First-principles data

## cubic Cr<sub>11</sub>Si<sub>5</sub> [No. 221]
MACE-MPA-0 (machine-learned potential) results
volume: 11.4 Å³/atom

## Hg7O3Cl2 [Pbcm], +2% biaxial strain in the (001) plane
r2SCAN+D4 results
volume: 22.4 Å³/atom
expt.: unstrained Hg7O3Cl2 (Pbcm): volume 22.09 Å³/atom (diffraction)

## orthorhombic VMg<sub>2</sub>O<sub>3</sub> [No. 71]
PET-OMat-S+D3(BJ) (machine-learned potential) results
volume: 9.8 Å³/atom

## MgCdHg2Se4 [P4mm]
PBEsol results
volume: 22.4 Å³/atom

## LiAg6Al [P4/mmm]
PBEsol results
volume: 16.1 Å³/atom

## trigonal Ti<sub>5</sub>S<sub>6</sub>Te<sub>4</sub> [No. 156]
r2SCAN+D3(BJ) results
volume: 22.4 Å³/atom

## tetragonal Ta<sub>3</sub>As<sub>2</sub> [No. 83]
BEEF-vdW results
volume: 17.3 Å³/atom

## orthorhombic Mo<sub>3</sub>TiSe<sub>6</sub>Te<sub>2</sub> [No. 44], under an applied pressure of 2 GPa
r2SCAN+D3(BJ) results
volume: 21.1 Å³/atom

## NpCl3 [P63/m]
PBEsol results
volume: 24.2 Å³/atom
expt.: volume 25.36 Å³/atom (diffraction)

## tetragonal LaMg<sub>5</sub>Sr<sub>4</sub> [No. 123]
SOGGA results
volume: 33.9 Å³/atom

## δ-Cr
r2SCAN results
volume: 11.3 Å³/atom
expt.: Cr (Im-3m): volume 11.99 Å³/atom (diffraction)

## monoclinic ZrTeSe<sub>4</sub> [No. 12]
r2SCAN+rVV10 results
volume: 27.0 Å³/atom

## triclinic C<sub>38</sub>H<sub>40</sub>Cl<sub>6</sub>N<sub>6</sub>O<sub>2</sub>S<sub>2</sub> [No. 2], under an applied pressure of 0.5 GPa
LDA results
remark: doubtful: the cell isn't fully relaxed
volume: 9.5 Å³/atom
expt.: C38H40Cl6N6O2S2 (P-1) at ambient pressure: volume 11.05 Å³/atom (173 K, diffraction)

## Ta5VPtSb [Pmm2]
HSE06 results
volume: 17.4 Å³/atom

## triclinic Li<sub>2</sub>BaGeSSe<sub>3</sub> [No. 1]
PBEsol results
remark: doubtful: it relaxed to a cell whose proportions differ from the given one's by over 8%
volume: 24.4 Å³/atom

## tetragonal Ni<sub>8</sub>W [No. 139], -2.4% axial strain in the [100] direction
MEAM (force field) results
volume: 11.2 Å³/atom

## orthorhombic U<sub>3</sub>O<sub>8</sub> [No. 65]
CHGNet 0.3.0 (machine-learned potential) results
volume: 15.4 Å³/atom
expt.: U3O8 (C222): volume 15.08 Å³/atom (diffraction)

## rhombohedral MnO [No. 166], (0001) in-plane biaxial strain of -3.6%
PBEsol results
volume: 10.1 Å³/atom
expt.: unstrained MnO (Fm-3m): volume 11.02 Å³/atom (diffraction)

## orthorhombic Ti<sub>5</sub>C<sub>4</sub>N [No. 71], (010) in-plane biaxial strain of +2.25%
GFN1-xTB (tight binding) results
volume: 10.0 Å³/atom

## tetragonal TaBiPb<sub>2</sub>O<sub>6</sub> [No. 123], under an applied pressure of 6 GPa
PBEsol results
volume: 14.4 Å³/atom

## tetragonal Fe<sub>5</sub>Si [No. 123]
MS1 results
volume: 11.3 Å³/atom

## trigonal Mo<sub>2</sub>InKO<sub>8</sub> [No. 164]
r2SCAN results
volume: 17.7 Å³/atom
expt.: Mo2InKO8 (Pnma): volume 15.81 Å³/atom (diffraction)

## AgCu2Ru5 [Cm]
PET-OMat-S (machine-learned potential) results
volume: 13.9 Å³/atom

## trigonal In<sub>2</sub>Ti<sub>6</sub>N [No. 164]
r2SCAN results
volume: 16.2 Å³/atom